{"formula": "Ti3VMoN5", "sg": "R3m", "xc": "TM", "remark": "doubtful: it includes the strain energy of another functional's geometry", "ΔHf [eV/atom]": -1.37}
{"formula": "rhombohedral dichromium triselenide", "sg": "R-3, No. 148", "case": "(0001)-plane biaxial strain: -1%", "xc": "DFT-PBEsol", "N(E) within ~0.2 eV of EF [states/eV per atom]": 0.232, "spin polarization ratio near the Fermi energy [%]": 83.38, "maximum site-projected spin moment [μB]": 2.820, "total energy per atom referenced to zero strain [meV atom⁻¹]": 1.777, "avg. in-plane stress (+ = tension) [GPa]": -1.240, "experiment": "unstrained Cr2Se3 (R-3): ordered moment = 2.6 μB (for Cr, 6.5 K, quoted from the magnetic structure study of Adachi et al.)"}
{"formula": "Zr2WReS8", "sg": "Pmm2, No. 25", "xc": "r2SCAN-L", "remark": "doubtful: it includes the strain energy of another functional's geometry", "ΔHf [eV/atom]": -1.08}
{"formula": "Ti2Sn3", "sg": "Fdd2, No. 43", "xc": "DFT-r2SCAN", "crystallographic density Dx [g/cc]": 7.005, "average nearest-neighbor distance ⟨dNN⟩ [Å]": 2.816, "a [Å]": 12.29, "cell length b [Å]": 13.38, "cell parameter along the c axis [Å]": 5.214, "mean distance between the tin site and the 12 closest atoms [Å]": 3.175}
{"formula": "TiSn2NbSe8", "sg": "P3m1, No. 156", "xc": "HSE06+D3(BJ)", "N(E) within ~0.4 eV of EF [states/eV per atom]": 0.199}
{"formula": "CuTiS3", "sg": "P21/m, No. 11", "xc": "MS0", "remark": "doubtful: it includes the strain energy of another functional's geometry", "ΔHf [eV/atom]": -0.70}
{"formula": "Au2CuIn4", "sg": "R-3m", "xc": "DFT-PBEsol", "N(E) within ~0.2 eV of EF [states/eV per atom]": 0.382}
{"formula": "YAu2Ga2", "sg": "P4/nmm, No. 129", "xc": "DFT-PBEsol", "crystallographic density Dx [g/cc]": 10.77, "average nearest-neighbor distance ⟨dNN⟩ [Å]": 2.649, "a [Å]": 4.250, "cell parameter along the c axis [Å]": 10.62, "mean distance between the Au site and its first-shell neighbors [Å]": 2.551}
{"formula": "Mg3Cu2Cd2P4", "sg": "P-3m1, No. 164", "xc": "PET-OMat-S (machine-learned potential)", "lowest optical-branch frequency at the BZ center (negative for an imaginary mode) [1/cm]": 43.92}
{"formula": "In4GaScP6", "sg": "Pmm2, No. 25", "xc": "PET-OMAD-S (machine-learned potential)", "ΔHf [eV/atom]": -0.34}
{"formula": "Cu2ZnGeTe4", "sg": "I-4, No. 82", "case": "uniaxially strained by +0.5% along [001]", "xc": "PET-OMAD-S (machine-learned potential)", "cell volume per atom [Å³/atom]": 26.8}
{"formula": "Fe2PtPdNi4", "sg": "Pmm2", "xc": "rMS-RPBEl", "magnetic moment per atom [μ_B/atom]": 1.26}
{"formula": "MgZr2Mo", "sg": "P4/mmm", "xc": "SOGGA11", "remark": "doubtful: it relaxed to a cell whose proportions differ from the given one's by over 8%", "stiffness matrix element C44 [GPa]": -30.18}
{"formula": "PbGe7SeTe7", "sg": "Cm, No. 8", "case": "uniaxially strained by -4.5% along [100]", "xc": "DFT-r2SCAN", "me* [m_0]": 0.23}
{"formula": "CIn4Cl6O", "sg": "R3m, No. 160", "xc": "DFT (LDA)", "remark": "doubtful", "harmonic mean of the directional hole effective masses [m_0]": 1.090}
{"formula": "TiCo", "sg": "Pm-3m, No. 221", "case": "(110)-plane biaxial strain: +1%", "xc": "PBEsol+SOC", "N(E) within ~0.2 eV of EF [states/eV per atom]": 1.171, "maximum site-projected spin moment [μB]": 0.711, "maximum magnitude of the site-projected orbital moment [μB]": 0.027}